Computed values

Cs2PtS2 in No. 71 by strained cells' levels (r2SCAN, without spin-orbit coupling) => electrons' deformation potential 2.0 eV
ZrZn2Ge2 in Cmcm by r2SCAN+rVV10 => magnetic moment 0.00 μB/atom
SrRh12B6 in No. 166 by r2SCAN => magnetic moment 0.00 μB/atom
Ti2SnO6 in No. 136 by r2SCAN+rVV10 => formation energy -2.87 eV/atom
MgS in F-43m by HSE06 => theoretical band gap 4.57 eV
Ba8Y4CuW3O24 in No. 139 by r2SCAN+U => theoretical Kane energy of the transition across the least direct gap 0.00 eV, theoretical height of the onset of absorption above the band gap 1.09 eV, birefringence at 589 nm 0.066, refractive index at 589 nm 2.29
NaZnP in No. 129 by a model fitted to full electron-phonon transport (PBEsol, on bands fitted to HSE06's) => best power factor with electrons, as a mean over directions, by a model fitted to full matrix elements 5.3 μW/(cm K²)
defect chalcopyrite CdIn2Te4(100) surface by r2SCAN+rVV10 => surface energy 0.50 J/m2
Ga2GeSe in No. 115, carriers: holes, per-atom: 0.1 by r2SCAN (remark: the doped crystal may be unstable) => superconducting temperature with 0.1 holes per atom in r2SCAN 3.1 K, superconducting temperature by anisotropic theory with 0.1 holes per atom in r2SCAN 3.1 K, electron-phonon coupling λ with 0.1 holes per atom in r2SCAN 0.65, logarithmic mean energy of the phonons that couple with 0.1 holes per atom in r2SCAN 10.4 meV
BaMg5Sn2 in P4/mmm, spin-orbit: if heavy by Eliashberg theory (on r2SCAN's linear response, with PBEsol's spin-orbit correction) => superconducting temperature by isotropic Eliashberg theory 0.0 K, superconducting temperature by anisotropic Eliashberg theory in r2SCAN, with any correction for spin-orbit coupling 0.0 K, electron-phonon coupling λ 0.32, logarithmic mean energy of the phonons that couple in r2SCAN, with any correction for spin-orbit coupling 12.3 meV, Sommerfeld coefficient γ in r2SCAN, with any correction for spin-orbit coupling 8.30 mJ/(mol K²), product of λ and the phonons' mean square energy in r2SCAN, with any correction for spin-orbit coupling 93 meV²
BaAsF in P21/m by r2SCAN+rVV10 => volume 25.9 Å³/atom
Cu2ZrIn in No. 225 by r2SCAN => density 8.50 g/cm³, energy above competing phases -27 meV/atom, cohesive energy 4.25 eV/atom, states at Fermi level 0.32 per eV per atom
K2Cu3Ge5O14 in No. 2, temperature: 300 by Boltzmann equation in PET-OMat, on a structure that the potential relaxed and DFT didn't (remark: without scattering by spins) => mean lattice thermal conductivity at 300 K by the Boltzmann equation in a learned potential 1.51 W/(m K), lattice thermal conductivity in its best direction at 300 K by the Boltzmann equation in a learned potential 2.17 W/(m K), lattice thermal conductivity in its worst direction at 300 K by the Boltzmann equation in a learned potential 0.77 W/(m K), ratio of the best direction's lattice thermal conductivity to the worst's at 300 K by the Boltzmann equation in a learned potential 2.80, mean lattice thermal conductivity with one isotope of each element at 300 K by the Boltzmann equation in a learned potential 1.52 W/(m K), lattice thermal conductivity along a at 300 K by the Boltzmann equation in a learned potential 1.21 W/(m K)
SnGe4Te4Se in No. 160 by HSE06+D3 => theoretical band gap 0.66 eV
La2Pd2Al in No. 71 by r2SCAN => bulk modulus 82 GPa
CrTi4N5 in I4/m by r2SCAN => shear modulus 190 GPa, Young's modulus 465 GPa
Sc3Bi2Te in P63/mmc by r2SCAN+rVV10 => shear modulus 39 GPa, Young's modulus 98 GPa
Ga2AlAs3 in No. 119 by r2SCAN => bulk modulus 74 GPa
Th3In2C in Cmmm by r2SCAN, harmonic => lowest optical phonon at Γ (negative if imaginary) by r2SCAN 50 cm⁻¹, highest phonon at Γ without the LO shift by r2SCAN 406 cm⁻¹, lowest phonon among the waves that double the cell (negative if imaginary) by r2SCAN -24 cm⁻¹, most imaginary phonon (negative, or 0 if there is none) by r2SCAN -24 cm⁻¹, top of the phonon spectrum by r2SCAN 459 cm⁻¹
B2 TiCo, spin-paired calculation by r2SCAN => bulk modulus 195 GPa [experiment: TiCo (Pm-3m): bulk modulus = 154 GPa]
La3Re2O10 in No. 12 by r2SCAN (remark: the magnetic order is undecided) => largest atomic moment 0.17 μB, magnetisation 0.06 T, lead of parallel spins over the best other order -1 meV per magnetic atom
BaSrLuBiO6 in No. 7 by r2SCAN => static dielectric constant 20.2
Zr3GeO8 in No. 121 by an optimally tuned hybrid (PBE-based) => tuned share of exact exchange at short range 24.3 %, spread of the Wannier function that it's tuned on 1.18 Å²
Rb2MgSnTe4 in No. 121 by r2SCAN+rVV10 => magnetic moment 0.00 μB/atom